{"formula": "In2GaSbAs2", "sg": "P3m1", "case": "(11-20) surface, 4.4 Å film", "xc": "PBE+D3(BJ)", "calculated smallest valence-to-conduction band gap at the same k-point [eV]": 1.552}
{"formula": "BaHfN2", "sg": "R3m", "case": "(11-20) surface, 5.5 Å slab", "xc": "PBEsol", "calculated smallest valence-to-conduction band gap at the same k-point [eV]": 0.206, "observed": "bulk BaHfN2 (P4/nmm): smallest direct gap = 2.18 eV (298 K, diffuse reflectance)"}
{"formula": "InGaTe2", "sg": "R-3m", "case": "(11-20) surface, 8.6 Å slab", "xc": "r2SCAN", "calculated smallest valence-to-conduction band gap at the same k-point [eV]": 0.556}
{"formula": "SnS2", "sg": "I-42d", "case": "(110) surface, 10.9 Å film", "xc": "HSE06@PBE", "calculated smallest valence-to-conduction band gap at the same k-point [eV]": 2.552, "observed": "bulk SnS2 (CdI2 type (C6), P-3m1): smallest direct gap = 2.88 eV (direct transition, optical absorption)"}
{"formula": "SnCd2F6", "sg": "I4/mmm", "xc": "HSE06@PBE", "calculated smallest valence-to-conduction band gap at the same k-point [eV]": 4.037}
{"formula": "Li2TaNbO6", "sg": "Amm2", "case": "(0 1 0) surface, 13.1 Å slab", "xc": "PBEsol", "calculated smallest valence-to-conduction band gap at the same k-point [eV]": 3.365}
{"formula": "GeSb2S2Te2", "sg": "R3m", "xc": "HSE03", "calculated smallest valence-to-conduction band gap at the same k-point [eV]": 1.063}
{"formula": "MgSiN2", "sg": "R-3m", "xc": "r2SCAN", "calculated smallest valence-to-conduction band gap at the same k-point [eV]": 6.037, "observed": "MgSiN2 (Pna21): smallest direct gap = 6.35 eV (film, optical transmittance)"}
{"formula": "AlBN2", "sg": "P3m1", "xc": "HSE06@PBE", "calculated smallest valence-to-conduction band gap at the same k-point [eV]": 6.333}
{"formula": "alpha-GeSe", "sg": "Pnma", "case": "two-dimensional structure, 1 ML", "xc": "LDA", "calculated smallest valence-to-conduction band gap at the same k-point [eV]": 1.096, "observed": "GeSe (Pnma): smallest direct gap = 1.52 eV (nanostructure, 4 layers, diffuse reflectance)"}
{"formula": "rock-salt LiF", "xc": "LDA (VWN)", "calculated smallest valence-to-conduction band gap at the same k-point [eV]": 9.080, "observed": "band gap = 13.6 eV (direct)"}
{"formula": "Mg5S3Te2", "sg": "I-4m2", "case": "(1 0 0) surface, 6.4 Å slab", "xc": "HSE06", "calculated smallest valence-to-conduction band gap at the same k-point [eV]": 2.746}